Computed values

CuNb₅Sn₃ in P6₃/mcm, hexagonal was studied in DFT (r2SCAN), where its volume equals 18 Å³ per atom.
Within DFT (r2SCAN), Ba₃O₆Ru in P2₁/c, monoclinic is found to have a volume of 17 Å³ per atom.
Within DFT (r2SCAN), CoRuS4 in P21/c is found to have a volume of 15 Å³ per atom.
Within r²SCAN+rVV10, As₄Ce₂Zn in P4̄m2, tetragonal is found to have a volume of 22 Å³ per atom.
Experimentally, K3GaF6 (Fm-3m) has a volume of 16.26 Å³/atom (diffraction). potassium hexafluorogallate in Fm3̄m, cubic was studied in r²SCAN+rVV10, where its volume equals 16 Å³ per atom.
AsB₂P in I4̄2d, tetragonal was studied in r²SCAN+rVV10, where its volume equals 13 Å³ per atom.
InSe₂ in C2/m, monoclinic was studied in r²SCAN+rVV10, where its volume equals 26 Å³ per atom.
Within DFT (r2SCAN), AgY₂Zn₁₆ in R3m, rhombohedral is found to have a volume of 16 Å³ per atom.
BiLa₂N in P4/nmm, tetragonal was studied in optB86b-vdW, where its volume equals 27 Å³ per atom.
Within rev-vdW-DF2, ilmenite CdSnO3 in R-3 is found to have a volume of 13 Å³ per atom.
Within r²SCAN+U+rVV10, Cu₂Fe₅Li₅O₁₂ in C2, monoclinic is found to have a volume of 9 Å³ per atom.
LaS₃Sb in P2₁/c, monoclinic was studied in r²SCAN+rVV10, where its volume equals 26 Å³ per atom.
CaGe in Cmcm, orthorhombic was studied in DFT (r2SCAN), where its volume equals 25 Å³ per atom.
In the lab, Na2AuSb (Cmcm) shows a volume of 25.62 Å³/atom (diffraction). Na2AuSb in Cmcm was studied in DFT (r2SCAN), where its volume equals 26 Å³ per atom.
GaSiTe in R3̄m, rhombohedral was studied in r²SCAN+rVV10, where its volume equals 27 Å³ per atom.
Within DFT (r2SCAN), Ag2FeSiS4 in Pmn21 is found to have a volume of 21 Å³ per atom.